Simulation summary

- Se (space group P3121), -1% uniaxial strain along [0001]: PBE+D3(BJ) average transverse strain 0.611 %
- Ge1 N8 Si1 Sn2 Zn4 (space group P1, No. 1), -1% equibiaxial strain in (001): PBE longest Zn–X distance (X = first-shell neighbor) 2.127 Å, strain component in the direction normal to (001) 0.758 %
- Bi1 Ga1 Ni3 (space group P-6m2, No. 187): r2SCAN+rVV10 calculated E_gap 0.00 eV
- Hf1 O8 Ti2 Zr1 (space group Cm, No. 8): HSE06 calculated minimum vertical band gap 5.126 eV
- Au4Cl3Br (space group P4/mmm): PBE calculated E_gap 0.00 eV
- As1 K6 Nb1 Se8 (space group R3, No. 146): PBE effective mass of electrons 0.63 m_e
- Co1 Mn1 Ni2 (space group Pmmm, No. 47), +0.5% equibiaxial strain in (010): PET-OMat-S (machine-learned potential) energy relative to the unstrained structure 0.295 meV per atom, half-trace of the in-plane stress tensor (compression negative) 0.780 GPa
- Au1 F4 Ga1 (space group Cmmm, No. 65): PBE+D3(BJ) unit cell dimension a 7.661 Å, c lattice constant 2.980 Å, ρ 6.248 g/cm3
- Al1 Ga1 In2 S6 (space group R3, No. 146): PBEsol mean atomic volume 19.7 A^3/atom
- O6 Ru1 Sn1 Sr2 (space group I4/m, No. 87), +0.5% equibiaxial strain in (100): MACE-MPA-0 (machine-learned potential) (remark: not the ground state) mean atomic volume 13.3 A^3/atom
- Co1 Pd1 (space group P-3m1, No. 164), (0001) plane strained biaxially by -3%, remaining dimensions unchanged: MEAM (force field) (remark: not the ground state) energy relative to the unstrained structure 40.69 meV per atom, half-trace of the in-plane stress tensor (compression negative) -18.29 GPa
- Mo1 Si6 Ta1 V1 (space group P2, No. 3), under 1.5 GPa pressure: PBE calculated E_gap 0.00 eV
- bcc Fe (space group Im-3m, No. 229), +2% equibiaxial strain in (001): PBE magnetization M 2.23 μ_B/atom; vs expt.: unstrained Fe (Im-3m): saturation moment per atom 2.2 μB (bulk)
- Ge3 Si5 (space group P-43m, No. 215): GFN1-xTB (tight binding) (remark: without LO-TO splitting) highest Γ-point phonon frequency 412 1/cm
- Al1 In2 N3 (space group P3m1, No. 156), +2% equibiaxial strain in (10-10): SevenNet-0+D3(BJ) (machine-learned potential) mean atomic volume 14.2 A^3/atom
- Ta2CuAl (space group Pmmm): PBE mean atomic volume 16.0 A^3/atom
- As3 Co3 La1 (space group P63/mmc, No. 194): PBE mean atomic volume 18.4 A^3/atom
- In2 O3 (space group Pnma, No. 62): LDA ΔE relative to Pbcn 171.7 meV per atom
- Mo1 S2 Se2 W1 (space group P-6m2, No. 187), +1.2% equibiaxial strain in (0001): MACE-MPA-0+D3(BJ) (machine-learned potential) lowest zone-centre optic mode frequency (negative when imaginary) 20.19 1/cm
- Ag3 P7 Sn1 (space group P21/m, No. 11): r2SCAN mean atomic volume 20.0 A^3/atom; vs expt.: volume 19.82 Å³/atom (diffraction)
- Cu1 I2, 2D slab: PBEsol workfunction 5.59 eV
- Ag1 Al1 Au1 (space group R3m, No. 160), strained +3.6% in shear between [0001] and [11-20]: PET-OMat-S (machine-learned potential) energy relative to the unstrained structure 2.688 meV per atom, shear stress 1.380 GPa
- NbHf7Si8 (space group Pmmm): r2SCAN ΔH_f -0.43 eV/atom
- B1 In1 N4 Sc2 (space group P2/m, No. 10): PBEsol ρ 4.454 g/cm3, average distance from each atom to its closest neighbor 1.758 Å, unit cell dimension a 5.358 Å, lattice parameter b 3.357 Å, c lattice constant 5.655 Å, angle between the a and c axes of the conventional cell 95.48 °
- Ge2 Hf1 Ni1 Si2 (space group C2, No. 5), under 5 GPa pressure: PBEsol unit cell dimension a 4.888 Å, lattice parameter b 8.060 Å, c lattice constant 5.080 Å, ρ 8.301 g/cm3, average distance from each atom to its closest neighbor 2.615 Å
- Ga1 In1 S2, 2D slab, using the InGaSe2 cell parameters: PBE (remark: doubtful) directional harmonic mean hole mass ⟨1/m_h*⟩⁻¹ 1.925 m_e
- CaCoSi2O6 (space group C2/c), +2% uniaxial strain along [010]: MACE-MPA-0 (machine-learned potential) energy relative to the unstrained structure 1.642 meV per atom, longitudinal stress in uniaxial tension (+) or compression (−) 2.283 GPa
- monoclinic ZrO2 (space group P21/c, No. 14), -0.75% [010] uniaxial strain: PBEsol effective mass of electrons 1.57 m_e
- Cd1 O6 Sn5 (space group P4mm, No. 99): rev-vdW-DF2 (remark: doubtful: the gap is so narrow that the bands may be inverted) directional harmonic mean hole mass ⟨1/m_h*⟩⁻¹ 1.326 m_e
- Cu1 Na4 O5 V1 (space group Cmcm, No. 63): PBE+U ΔH_f -1.87 eV/atom
- Ba1 Hf1 O6 Sr1 Ti1 (space group Pmmm, No. 47): WC mean atomic volume 13.1 A^3/atom
- As1 Nb1 P1 Ta1 (space group Imm2, No. 44), +1.5% equibiaxial strain in (001): r2SCAN+rVV10 average band velocity magnitude at E_F 3.560 10⁵ m/s